Simulation summary

monoclinic OsPdSb6 (C2/m) / r2SCAN meta-GGA / magnetic moment per atom 0.0 μ_B/atom
post-perovskite CaSnO3(132) / r2SCAN meta-GGA / E_surf 1.4 J/m²
monoclinic AgBi3S5 (C2/m) / r2SCAN+rVV10 / calculated min. direct gap 0.72 eV; vs measured: band gap 0.6 eV (polycrystal, 295 K, diffuse reflectance absorption edge)
orthorhombic Zn2AlO2N (Cmc21), Li substitutional on Al / r2SCAN, against HSE06's band edges / depth of the donor charge transition level from the CBM 2.20 eV / acceptor transition level relative to the valence band maximum 1.79 eV / deepest defect level measured from the nearest band edge 1.52 eV
monoclinic Ag4HgGe2S7(11-1) (Cc) / r2SCAN+rVV10 / E_surf 0.4 J/m²
BaBr4 (P-1), (010) surface / r2SCAN+rVV10 / ionization energy 7.1 eV
tetragonal IrPd2Be3 (P4/mmm) / r2SCAN meta-GGA / density 10.80 g/cc / energy relative to competing phases -7 meV/atom / energy of cohesion 5.09 eV/atom / DOS(EF) 0.15 per eV per atom
cubic Ba2SrTeO6 (Fm-3m) / r2SCAN meta-GGA / density 6.11 g/cc / energy relative to competing phases 8 meV/atom / energy of cohesion 5.07 eV/atom